Simulation summary

diamond cubic Si (space group Fd-3m) by GFN1-xTB (tight binding) -> highest zone-centre vibration of the computed cell 440.0 cm⁻¹
orthorhombic AlCuNb<sub>2</sub> (space group Pmmm), point defect Zn<sub>Cu</sub>, +1% equibiaxial strain parallel to (001), a {100} plane of the underlying tetragonal lattice, Zn doping level 12.5% by PBEsol -> density of states within about 0.4 eV of the Fermi level 0.635 states/eV per atom
ScAl3N4 (space group Cm) by PET-OMat-S (machine-learned potential) -> energy of formation -1.45 eV per atom
orthorhombic Al<sub>2</sub>Ga<sub>3</sub>InP<sub>6</sub> (space group Pmm2), point defect Pb<sub>Al</sub>, substituted fraction x = 1/4 by LDA (remark: doubtful: it includes the strain energy of another functional's geometry) -> substitution energy 2.52 eV
ThCr2Si2-type As<sub>2</sub>BaZn<sub>2</sub>, (101) facet, 7.8 Å thin film by PBEsol -> ionization potential 4.49 eV
orthorhombic AgCuS (space group Cmcm), (010) facet, 6.7 Å thin film by PBEsol -> electron affinity 4.49 eV
orthorhombic CNNb<sub>2</sub> (space group Imm2), (100) facet, 4.5 Å thin film by PBE -> work function 3.92 eV
Pt2Mo-type Ni<sub>2</sub>V, (001) facet, 15.0 Å thin film by PBE -> density of states within about 0.2 eV of the Fermi level 1.090 states/eV per atom
tetragonal C<sub>2</sub>La (space group I4/mmm), (110) facet, 16.5 Å thin film by PBEsol -> density of states within about 0.2 eV of the Fermi level 0.338 states/eV per atom
Ag, (0001)-cut slab, roughly 7 Å in thickness, outermost Ag sites occupied by Au by PBE -> mean distance to the nearest neighbour 2.927 Å, height between the outermost atoms 4.776 Å, distance from a replaced site to the nearest atom of the rest of the film 2.927 Å
MoSeTe (space group R3m), sheet, 2 layers by LDA -> theoretical band gap 0.67 eV
B1 InN, (001) facet, 18.6 Å thin film by optB88-vdW -> surface energy 1.01 J/m²
trigonal CSi<sub>2</sub> (space group P-3m1), (10-10) facet, 8.3 Å thin film by PET-OMat-S (machine-learned potential) -> surface energy 1.34 J/m²
rhombohedral Li<sub>2</sub>NbO<sub>6</sub>Ta (space group R3), point defect Re<sub>Ta</sub>, substituted fraction x = 1/4 by PBEsol -> net spin moment of the cell 1.999 μB
cubic Co<sub>2</sub>Nb (space group Fd-3m), point defect Ta<sub>Nb</sub>, substituted fraction x = 1/8 by PBEsol -> lattice constant a 6.638 Å, mean distance from the doped site to its 16 nearest neighbours 2.781 Å, change in volume per atom -0.011 %
hexagonal AlTi (space group P-6m2), (11-20) facet, 5.7 Å thin film by PBE -> work function 3.32 eV
rock-salt BaO (space group Fm-3m) by PBE -> lattice constant a 5.615 Å, density 5.754 g/cm³, mean distance to the nearest neighbour 2.807 Å, mean distance from Ba to its 6 nearest neighbours 2.807 Å [expt.: a = 5.52 Å (powder, X-ray diffraction), density = 5.992 g/cm³]
Pt5PdSi3 (space group C2), Co substituting for Pd, 1 in 4 by PBE -> density of states within about 0.4 eV of the Fermi level 0.320 states/eV per atom
alpha-INZr (space group Pmmn), atomically thin sheet, 1 layer thick by PBE0@PBE -> ionization potential 6.85 eV
monoclinic Nb<sub>2</sub>O<sub>8</sub>ScY (space group P2) by PBEsol -> mean electron mass 1.93 electron masses
monoclinic Au<sub>7</sub>Cu (space group C2/m), point defect O<sub>i</sub><sup>×</sup>, 24-atom simulation cell by LDA -> density of states within about 0.4 eV of the Fermi level 0.295 states/eV per atom
orthorhombic CoFe<sub>2</sub>Ni<sub>2</sub> (space group Imm2) by MACE-MPA-0 (machine-learned potential) -> volume 11.3 Å³ per atom
lautite (CuAsS) (space group Pnma), neutral Cu interstitial, 24-atom cell by PBE -> density of states within about 0.4 eV of the Fermi level 0.172 states/eV per atom
SnPtS4 (space group P2/m), sheet, 3 layers by r2SCAN+rVV10+SOC -> hole mass (harmonic mean over directions) 0.944 m_e